DFT results

Formula & Symmetry & Case & experiment & Theory & Volume per atom [Å^3/atom] \\
\hline
strontium beryllium fluoride Sr2BeF6 & P-3m1 & - & - & HSE06 & 11.5 \\
lithium manganese fluoride LiMnF4 & I41md & - & - & r2SCAN+U & 11.1 \\
calcium iridium silicide CaIr2Si2 & I4/mmm & - & - & r²SCAN & 16.7 \\
monoclinic Y2WO6 & - & - & Y2WO6 (P212121): volume 13.01 Å³/atom (diffraction) & r2SCANh & 12.4 \\
thallium thorium iodide Tl6ThI10 & C2/m & - & - & r2SCAN+rVV10 & 44.7 \\
lithium barium arsenide Li4Ba3As4 & Immm & - & - & PBE & 24.5 \\
iron rhodium fluoride FeRhF8 & C2/m & - & - & r2SCAN+U & 12.9 \\
potassium rhenium oxide K3ReO5 & R-3 & - & - & r²SCAN & 22.1 \\
Li2Pt(OH)6 & C2 & - & - & r2SCAN+rVV10 & 7.4 \\
CsRbThBr6 & I-4 & - & - & r2SCAN+rVV10 & 37.6 \\
cobalt palladium fluoride CoPdF6 & R-3 & - & - & r²SCAN & 12.0 \\
Hg2O & P-1 & - & - & r2SCAN+rVV10 & 19.0 \\
La2CuTiO6 & P21/c & - & - & r²SCAN & 12.3 \\
K2GeI6 & P4/mnc & - & - & r2SCAN+rVV10 & 37.9 \\
Tl2GeTeO6 & R3 & - & - & r2SCAN+rVV10 & 16.4 \\
Sc5Ta4N7 & R-3m & no spin & - & r²SCAN & 12.0 \\
intermetallic CaY2Ir & Pnma & - & - & r²SCAN & 27.6 \\
Hf5Si3C & P63/mcm & - & - & r²SCAN & 16.5 \\
NaLaSi2O6 & C2/c & - & - & r²SCAN & 12.8 \\
intermetallic YSn & I41/amd & - & - & r²SCAN & 27.6 \\
LiFeSi2O6 & C2/c & - & volume 10.42 Å³/atom (298 K, diffraction) & r²SCAN & 10.5 \\
LiMn4GaAs4 & I-42m & - & - & r2SCAN+rVV10 & 20.4 \\
lithium vanadium sulfide Li2VS2 & P-3m1 & - & - & r2SCAN+rVV10 & 15.2 \\
SnO2 & P-3m1 & - & SnO2 (P42/mnm): volume 11.91 Å³/atom (diffraction) & r2SCAN+rVV10 & 13.2 \\
manganese iridium germanide MnIrGe & P63/mmc & - & - & r²SCAN & 14.7 \\
LuBiO3 & R3c & - & - & r2SCANh & 15.3 \\
lithium barium copper fluoride LiBa2CuF6 & Fm-3m & - & - & r²SCAN & 13.6 \\
inverse spinel Mg2TiO4 & Imma & - & - & r2SCAN+rVV10 & 10.6 \\
yttrium silver selenide YAgSe2 & P212121 & - & - & r²SCAN & 24.9 \\
chalcopyrite MgSiP2 & I-42d & - & volume 20.65 Å³/atom (diffraction) & LAK & 21.0 \\
yttrium thorium oxide Y2Th5O13 & P1 & - & - & r²SCAN & 15.1 \\
Mg2FeCoSi2 & Pmc21 & - & - & r²SCAN & 14.2 \\